Benchmark for P4O10 (R3c)

### Volume
| source | value | notes |
|---|---|---|
| r2SCAN | 17.23 Å³/atom | calculated |
| lab | 14.59 Å³/atom | diffraction |
| lab | 14.48 Å³/atom | diffraction |

### Density
| source | value | notes |
|---|---|---|
| r2SCAN | 1.95 g/cm³ | calculated |
| lab | 2.3 g/cm³ | H-form |
| lab | 2.379 g/cm³ | M (rhombohedral), 78 K, gas volumetry |

### Cohesive energy
| source | value | notes |
|---|---|---|
| r2SCAN | 5.07 eV/atom | calculated |
| lab | 4.9512 eV per atom | hexagonal, 0 K |

### Formation energy
| source | value | notes |
|---|---|---|
| r2SCAN | -2.075 eV/atom | calculated |
| lab | -2984 kJ/mol, or -2.2091 eV/atom | formation enthalpy, hexagonal, single crystal, 298.15 K, relative to white phosphorus |
| lab | -713.2 kcal/mol, or -2.209 eV/atom | formation enthalpy, hexagonal (H form), 298 K |
| lab | -3009.9 kJ/mol, or -2.2283 eV/atom | formation enthalpy, H (hexagonal) |